DFT results

When Si0.5Ge0.5 (alloy, amorphous) is measured, the optical gap is 1.45 eV (film, hydrogenated a-Si,Ge:H, about 50 at.% Ge, glow discharge, Tauc plot). HSE06@PBE gives Sn incorporated on the Ge sublattice (next to 4 Si) in SiGe (Imm2, No. 44) (1 in 16) a calculated maximum bandgap in the neighbourhood of the Fermi energy of 0.922 eV and a calculated energy gap between occupied and unoccupied states of 0.922 eV.
LC-ωPBE predicts that Br incorporated on the I sublattice in CaCs₂Cl₂I₂ (I4/mmm, No. 139) (1 in 10) has a calculated maximum bandgap in the neighbourhood of the Fermi energy of 10.44 eV and a calculated energy gap between occupied and unoccupied states of 10.44 eV.
GGA-PBEsol predicts that Ra substituting for Cs in Cs2KMoF6 (Fm-3m) (1 in 6) (remark: doubtful: the cell isn't fully relaxed) has a substitution energy E_sub of 0.81 eV.
r2SCAN-L predicts that Mg incorporated on the Sn sublattice in SnInAu (P4₂/mmc, No. 131) (1 in 8) (remark: doubtful: it includes the strain energy of another functional's geometry) has a substitution energy E_sub of -0.79 eV.
MACE-MPA-0 (machine-learned potential) gives W incorporated on the Mo sublattice (site 3 of 4) in Mo₃Ta (P1̄, No. 2) (1 in 24) a substitution energy E_sub of 0.09 eV.
PBEsol+D3 predicts that RbSnCl3 (Amm2) has a calculated direct band gap of 0.684 eV.
GGA-PBEsol gives Y2Sc2CSn2 (I4/mmm) a formation energy of -0.90 eV/atom.
r²SCAN gives C incorporated on the N sublattice (site 2 of 4) in Nb₇TaN₄ (P3m1, No. 156) (1 in 16) an a-axis length of 3.124 Å, a length of lattice vector c of 19.42 Å, a mean distance between the dopant and its 6 nearest neighbours of 2.174 Å and a relative variation of the volume per atom of 0.187 %.
LDA predicts that Co₂IrVTa (Cmmm, No. 65) (remark: doubtful: it includes the strain energy of another functional's geometry) has an alloy formation enthalpy from the P4/mbm parent compounds Ta₂IrCo₂ and V₂IrCo₂ of 28.31 meV atom⁻¹.
r2SCAN+SOC gives Zr incorporated on the Nb sublattice (site 1 of 2) in Nb₃CoS₆ (P6₃22, No. 182) (1 in 12) (remark: doubtful: it includes the strain energy of another functional's geometry) a substitution energy E_sub of -0.81 eV.
In experiments on InSr2SbO6 (P21/c), the optical gap is 4.0 eV (roughly, leaving aside a weak absorption at lower energies, at room temperature, by diffuse reflectance, on a powder). SCAN+rVV10 predicts that Y incorporated on the Sr sublattice in double perovskite InSr₂SbO₆ (25% Y) has a calculated maximum bandgap in the neighbourhood of the Fermi energy of 2.288 eV and a calculated energy gap between occupied and unoccupied states of 0.000 eV.
r²SCAN gives neutral Mg on the Ge site in Al₂MgGeN₄ (Pm, No. 6) (32-atom cell) an average outward movement of the atoms coordinating the defect site of 0.158 Å and a max. displacement of host atoms of 0.220 Å.